Calculated properties

With r2SCAN meta-GGA, we obtain for MoGeO2 (R-3m) (-3% uniaxial strain along [11-20]) a cell volume per atom of 12 Å3/atom. With r2SCAN+D3(BJ), we obtain for Cd5Se3Te2 (R3m) (+1.5% uniaxial strain along [0001]) a cell volume per atom of 31 Å3/atom. Calculations on wurtzite GaN (P63mc) (+2.4% uniaxial strain along [1-100]) with DFT (PBEsol) yield a cell volume per atom of 12 Å3/atom. Experimentally, unstrained GaN (P63mc) has a volume of 11.52 Å³/atom (diffraction). With r2SCAN meta-GGA, we obtain for Hg5S2SeTe2 (I-4m2) a cell volume per atom of 30 Å3/atom. Calculations on SnSi2 (I41/amd) with DFT (PBEsol) yield a cell volume per atom of 24 Å3/atom. With mBEEF, we obtain for LaNiCu2 (R-3m) a cell volume per atom of 18 Å3/atom. Calculations on SrYZn (I4/mmm) with BEEF-vdW yield a cell volume per atom of 33 Å3/atom. With SCAN+rVV10, we obtain for MgSe (R3m) (+3% uniaxial strain along [1-100]) a cell volume per atom of 26 Å3/atom.